DFT results

According to r²SCAN+rVV10, Cd1 I4 Pb1 (space group Pnma, no. 62) has a calculated density of 5.43 g/cc, an energy above the convex hull of competing phases of 44 meV atom⁻¹ and an E_coh of 2.38 eV atom⁻¹.
At the HSEsol level, Sc12 Se24 Sr5 Te1 (space group P1, no. 1) shows a calculated density of 4.44 g/cc and an energy above the convex hull of competing phases of 55 meV atom⁻¹.
According to r²SCAN+rVV10, Ag2HgSnTe4 (space group P3m1) has a bulk modulus B of 50 GPa.
At the G₀W₀@r²SCAN (with r²SCAN's spin-orbit coupling added) level, ordered Hg0.25Cd0.75Te (space group P-43m, no. 215) shows a theoretical Eg^dir (G0W0+SOC) of 0.96 eV and a theoretical G₀W₀+SOC gap difference Eg(direct) − Eg(fundamental) of 0.00 eV.
At the HSEsol level, Ge2 O5 Tl2 (space group C2, no. 5) shows a net magnetization of 0.00 μB per atom.
According to DFT-r2SCAN, Nb5 Si3 (space group P63/mcm, no. 193) has a mean atomic volume of 16.2 Å3/atom. Experimentally, Nb5 Si3 (I4/mcm) has a volume of 16.03 Å³/atom (diffraction).
According to DFT-r2SCAN, Ge1 Ni1 Tb1 (space group I41md, no. 109) (remark: 4f moments left out) has a net magnetization of 0.00 μB per atom.
According to DFT-r2SCAN, Ca16 Pt1 S15 (space group Im-3m, no. 229) has a calculated density of 2.95 g/cc, an energy above the convex hull of competing phases of 24 meV atom⁻¹ and an E_coh of 4.94 eV atom⁻¹.
According to PBE0, orthorhombic CaHfO3 (space group Pnma) has a formation energy from the elements of -3.48 eV atom⁻¹. When CaHfO3 (Pnma) is measured, the formation enthalpy is -425.1 kcal/mol, or -3.687 eV/atom (298 K).
At the DFT-HSE06 level, Ag2 Cd2 P3 S9 (space group R32, no. 155) shows a theoretical direct band gap of 2.86 eV, a calculated density of 3.31 g/cc and an energy above the convex hull of competing phases of 7 meV atom⁻¹.
At the a fit to the RPA's screening (on r²SCAN's bands) level, Ag2 F1 I1 (space group Cmce, no. 64) shows a reciprocal screening length of 1.31 Å⁻¹.
According to r²SCAN+rVV10, a (10-1)-oriented surface of Al2 In2 Pd7 Pt1 (space group Pm, no. 6) has a specific surface energy of 1.74 J m-2.